DFT results

At the MACE-MPA-0 (machine-learned potential) level, AlC₃Nb₄ [#194] shows a ΔE_f of -0.58 eV atom⁻¹.
At the GW (G₀W₀@PBE) level, SSeSn [#186] (remark: doubtful: the step to a band edge, which was taken from another method's bands, may not hold here) shows a calculated bandgap of 1.08 eV. In experiments on SSeSn (alloy, P-3m1), the band gap is 1.59 eV (nanostructure, diffuse reflectance).
According to PBEsol, MoO₁₂W₃ [#107] (under biaxial strain of +1.5% in the (100) plane) has an average volume per atom of 14.3 Å^3/atom.
At the LDA+SOC level, Al₄As₃Sb [#215] shows a frequency of the lowest Γ-point optical mode (negative values denote imaginary frequencies) of 80.09 cm-1.
According to PBEsol, CdSiCS [P3m1] (-0.5% uniaxial strain along [0001]) has an average volume per atom of 15.4 Å^3/atom.
According to PBE, CGeSn₂ [#115] (+2% equibiaxial strain in (001), other strain components zero) has an average DOS within approximately ±0.2 eV of the Fermi level of 0.191 states/eV per atom, an average Fermi velocity of 3.607 10⁵ m/s, an E_strained − E_unstrained of 8.029 meV per atom and a mean in-plane stress (negative in compression) of 2.818 GPa.
At the optB86b-vdW level, AgInNiPd [#156] shows an average DOS within approximately ±0.2 eV of the Fermi level of 0.603 states/eV per atom and an average Fermi velocity of 4.712 10⁵ m/s.
At the optB86b-vdW level, AlBN₂ [#156] shows an average volume per atom of 8.3 Å^3/atom.
At the r2SCAN level, La₄SSe₃ [#221] shows a frequency of the lowest Γ-point optical mode (negative values denote imaginary frequencies) of 71.68 cm-1.
At the PBE level, Pd3Ni3Mn2N2 [P4mm] (on the lattice of Pd3Ni3Zn2N2) shows an average DOS within approximately ±0.2 eV of the Fermi level of 0.656 states/eV per atom, a DOS spin polarization near E_F of -42.23 % and a highest spin magnetic moment among all atomic sites of 4.177 μB.
At the PBEsol level, CdO₃Sn [#12] (-2.4% equibiaxial strain in (100), other strain components zero) (remark: doubtful) shows a hole eff. mass (directional harmonic avg.) of 1.114 mₑ.
At the LDA level, Ge2Sn [P-3m1] shows an average volume per atom of 25.5 Å^3/atom.